Simulation summary

Nb$_2$Ta$_2$AlGa intermetallic (P$\bar{6}$m2, #187), 1/1 superlattice by DFT-HSE06 -> calculated VBM–CBM gap 0.0 eV
Ta$_4$W$_2$TiAl intermetallic (P4/mmm, #123), 1/1 superlattice by DFT-HSE06 -> calculated VBM–CBM gap 0.0 eV
Bi$_4$Te$_2$S (R$\bar{3}$m, #166) by r2SCAN+D3(BJ) -> ΔE$_f$ -0.3 eV/atom
Ta2Zr2In2AlGa (P4mm), 2 + 2 superlattice by DFT-r2SCAN -> ΔE$_f$ -0.3 eV/atom
Ga2AlInPAs3 (Pm), 1 + 1 superlattice by DFT-HSE06 -> CBM effective mass 0.09 m_e
CuAuS2F2 (P2/m), 1 + 1 superlattice by r2SCAN+D3(BJ)-ATM -> V/N 17 Å3/atom
C15 TaV2 (Fd-3m) by vdW-DF2 -> V/N 16 Å3/atom; vs measured: volume = 15.29 Å³/atom (diffraction)
VSe2H, sheet, two layers, turned 180°, Se over H by HISS -> calculated VBM–CBM gap 2.0 eV
CaCoAuSiGe (Imm2), 1 + 1 superlattice by DFT-PBEsol -> electronic DOS in a window of about ±0.4 eV centered on the Fermi energy 0.580 states/eV per atom, spin polarisation in the vicinity of the Fermi level -15.98 %, Hill-averaged shear modulus G$_H$ 49.90 GPa, Young's modulus (Voigt–Reuss–Hill average) 129.0 GPa, highest zone-center phonon frequency of the computed cell 366.2 cm⁻¹, largest local magnetic moment (spin contribution) 1.018 μ_B
magnesium manganese selenide (MgMnSe$_2$) (P4/mmm, #123), 3/3 superlattice by HISS (remark: not the ground state) -> net magnetic moment μ 1.2 Bohr magnetons per atom
V$_2$FeRu intermetallic (Pmmm, #47), 3/3 superlattice by DFT-PBEsol -> net magnetic moment μ 0.3 Bohr magnetons per atom
ZrMnGaC (P-6m2) by PBEsol+DMFT -> largest screened d-shell local moment in the paramagnetic phase 0.967 μ_B, maximum equal-time d-shell moment 2.134 μ_B, quasiparticle mass enhancement factor m*/m$_b$ 1.899